How well do first-principles methods describe alpha-InCl?

### Cohesive energy
| source | value | notes |
|---|---|---|
| DFT (r2SCAN) | 2.83 eV/atom | calculated |
| r2SCAN+rVV10 | 2.99 eV/atom | calculated |
| diffusion Monte Carlo, on the r2SCAN+rVV10 structure | 2.85 eV/atom | calculated |
| expt. | 2.95 eV per atom | - |

### Lattice constant a
| source | value | notes |
|---|---|---|
| DFT-PBE | 12.59 Å | calculated |
| DFT (r2SCAN) | 12.36 Å | calculated |
| PBE+D3 | 12.24 Å | calculated |
| r2SCAN+D4 | 12.46 Å | calculated |
| PBE0 | 12.54 Å | calculated |
| r2SCAN0 | 12.44 Å | calculated |
| r2SCANh | 12.39 Å | calculated |
| BEEF-vdW | 12.94 Å | calculated |
| hybrid DFT (HSE06) | 12.57 Å | calculated |
| DFT (LDA) | 11.82 Å | calculated |
| optB88-vdW | 12.38 Å | calculated |
| DFT-PBEsol | 12.06 Å | calculated |
| optB86b-vdW | 12.24 Å | calculated |
| vdW-DF2 | 13.05 Å | calculated |
| expt. | 12.368 Å | cubic |

### Formation energy
| source | value | notes |
|---|---|---|
| r2SCAN+rVV10 | -1.007 eV/atom | calculated |
| r2SCAN0 | -0.988 eV/atom | calculated |
| vdW-DF2 | -1.22 eV/atom | calculated |
| DFT-PBEsol | -0.822 eV/atom | calculated |
| hybrid DFT (HSE06) | -0.87 eV/atom | calculated |
| PBE0 | -0.889 eV/atom | calculated |
| DFT (r2SCAN) | -0.98 eV/atom | calculated |
| optB88-vdW | -1.053 eV/atom | calculated |
| DFT-PBE | -0.868 eV/atom | calculated |
| optB86b-vdW | -0.983 eV/atom | calculated |
| rVV10 | -1.041 eV/atom | calculated |
| BEEF-vdW | -1.02 eV/atom | calculated |
| rev-vdW-DF2 | -0.972 eV/atom | calculated |
| DFT (LDA) | -0.917 eV/atom | calculated |
| expt. | -186 kJ/mol, or -0.964 eV/atom | formation enthalpy, 298 K |
| expt. | -44.5 kcal/mol, or -0.965 eV/atom | formation enthalpy, 298 K |
| expt. | -186.2 kJ/mol, or -0.9649 eV/atom | formation enthalpy, 298.15 K |

### Volume
| source | value | notes |
|---|---|---|
| DFT-PBEsol | 27.38 Å³/atom | calculated |
| vdW-DF-cx | 27.84 Å³/atom | calculated |
| optB88-vdW | 29.64 Å³/atom | calculated |
| DFT (r2SCAN) | 29.49 Å³/atom | calculated |
| PBE0 | 30.82 Å³/atom | calculated |
| r2SCANh | 29.72 Å³/atom | calculated |
| r2SCAN0 | 30.06 Å³/atom | calculated |
| AM05 | 28.9 Å³/atom | calculated |
| DFT-PBE | 31.18 Å³/atom | calculated |
| BEEF-vdW | 33.83 Å³/atom | calculated |
| DFT (LDA) | 25.79 Å³/atom | calculated |
| vdW-DF2 | 34.77 Å³/atom | calculated |
| hybrid DFT (HSE06) | 31.03 Å³/atom | calculated |
| MS2 | 28.33 Å³/atom | calculated |
| expt. | 29.56 Å³/atom | diffraction |

### Density
| source | value | notes |
|---|---|---|
| r2SCAN+rVV10 | 4.45 g/cm³ | calculated |
| expt. | 4180 kg/m³, or 4.18 g/cm³ | 298 K |
| expt. | 4.19 g/cm³ | yellow form |